Computed values

Within PET-OMat-S (machine-learned potential), Al₂Cu (P3̄m1) ((112̄0) biaxial strain, ε = +4.5%) is found to have a volume per atom of 15.4 Å^3/atom. Experiment gives unstrained Al2Cu (I4/mcm) a volume of 14.96 Å³/atom (diffraction).
Within DFT-PBE, Mn₃IrN (Pm3̄m) ((001) biaxial strain, ε = +1%) (remark: doubtful) is found to have a volume per atom of 10.8 Å^3/atom. When unstrained Mn3IrN (Pm-3m) is measured, the volume is 11.98 Å³/atom (diffraction).
Within DFT-PBE, LiPdIn2 (Fm-3m) is found to have a volume per atom of 18.3 Å^3/atom.
Within DFT-PBE, RbLi₂CuS₂ (P6̄m2) is found to have a volume per atom of 20.9 Å^3/atom.
Within DFT-PBEsol, ramsdellite MnO₂ (Pnma) is found to have a volume per atom of 9.8 Å^3/atom. As measured, it has a volume of 9.96 Å³/atom (diffraction).
Cu2MnSn (Ama2) (+1.5% uniaxial strain along [100]) was studied in PET-OMat-S (machine-learned potential) (remark: not the ground state), where its volume per atom equals 15.0 Å^3/atom. Experiment gives unstrained Cu2MnSn (Fm-3m) a volume of 14.72 Å³/atom (diffraction).
Within DFT-PBE, hcp Cd (P63/mmc) is found to have a volume per atom of 22.2 Å^3/atom. As measured, it has a volume of 21.59 Å³/atom (diffraction).
Within DFT (LDA), AlB₇P₈ (Imm2) is found to have a volume per atom of 16.3 Å^3/atom.